{"formula": "AlB2-type vanadium diboride", "sg": "P6/mmm", "xc": "r²SCAN", "direction-averaged resistivity scaling figure of merit (ρ_0λ) [10⁻¹⁶ Ω m²]": 7.231, "resistivity–mean free path product in the basal plane [10⁻¹⁶ Ω m²]": 7.932, "ρ_0 × λ (∥ c) [10⁻¹⁶ Ω m²]": 6.146, "VRH Poisson's ratio": 0.164, "longitudinal acoustic velocity (polycrystalline average) [km/s]": 11.10, "transverse elastic wave velocity in the polycrystal [km/s]": 7.034}
{"formula": "B3 beryllium sulfide", "case": "at 9 GPa", "xc": "GGA-PBEsol", "elastic stiffness constant C44 [GPa]": 92.81, "VRH Poisson's ratio": 0.267, "longitudinal acoustic velocity (polycrystalline average) [km/s]": 9.310, "transverse elastic wave velocity in the polycrystal [km/s]": 5.251, "elastic-constant Debye temperature T_D [K]": 738.4}
{"formula": "alpha-lithium oxide", "case": "+2.4% biaxial strain in the (111) plane, other dimensions held", "xc": "PW91", "calculated VBM–CBM gap [eV]": 5.0, "lab value": "unstrained Li2O (Fm-3m): band gap 8.0 eV"}
{"formula": "Zn2TeSe", "sg": "P-4m2", "xc": "HSE06@PBE", "calculated VBM–CBM gap [eV]": 1.9, "lab value": "ZnSe0.5Te0.5 (alloy, F-43m): band gap 2.3 eV"}
{"formula": "AgPt", "sg": "P4/mmm", "xc": "GGA-PBEsol", "transverse elastic wave velocity in the polycrystal [km/s]": 1.768, "elastic-constant Debye temperature T_D [K]": 237.3}
{"formula": "calcium cyanamide", "sg": "R-3m", "case": "+1.5% biaxial strain in the (0001) plane", "xc": "r²SCAN", "volume per atom [Å^3/atom]": 15, "lab value": "unstrained CaCN2 (R-3m): volume 14.54 Å³/atom (diffraction)"}
{"formula": "AlGaP2", "sg": "P-4m2", "xc": "HSE", "remark": "doubtful: it includes the strain energy of another functional's geometry", "energy relative to the composition-weighted average of GaP and AlP in their F-43m forms [meV per atom]": 2.415}
{"formula": "SiGe", "sg": "P-6m2", "case": "+3.6% biaxial strain in the (0001) plane", "xc": "MACE-MPA-0 (machine-learned potential)", "strain energy per atom [meV per atom]": 28.76, "mean in-plane normal stress in the tension-positive convention [GPa]": 5.403}
{"formula": "InGaN2", "sg": "R-3m", "xc": "GGA-PBEsol", "elastic stiffness constant C33 [GPa]": 413.6, "elastic stiffness constant C44 [GPa]": 107.5, "VRH Poisson's ratio": 0.301, "longitudinal acoustic velocity (polycrystalline average) [km/s]": 6.324, "transverse elastic wave velocity in the polycrystal [km/s]": 3.372, "elastic-constant Debye temperature T_D [K]": 504.6}
{"formula": "cubic Laves phase HfZn2", "case": "+1.6% biaxial strain in the (001) plane", "xc": "DFT-LDA", "D(E) averaged from about 0.2 eV below to about 0.2 eV above E_F [states/eV per atom]": 1.106, "strain energy per atom [meV per atom]": 6.722, "mean in-plane normal stress in the tension-positive convention [GPa]": 4.280}
{"formula": "zinc oxide", "case": "+0.8% biaxial strain in the (0001) plane", "xc": "GGA-PBEsol", "harmonic average of the effective mass of holes over crystal directions [mₑ]": 0.388, "strain energy per atom [meV per atom]": 0.927, "mean in-plane normal stress in the tension-positive convention [GPa]": 1.720, "lab value": "unstrained ZnO (wurtzite, P63mc): hole mass 0.59 m_e"}
{"formula": "AlB2-type titanium diboride", "case": "+2.4% uniaxial strain along [1-100]", "xc": "GGA-PBEsol", "volume per atom [Å^3/atom]": 9, "lab value": "unstrained TiB2 (P6/mmm): volume 8.59 Å³/atom (diffraction)"}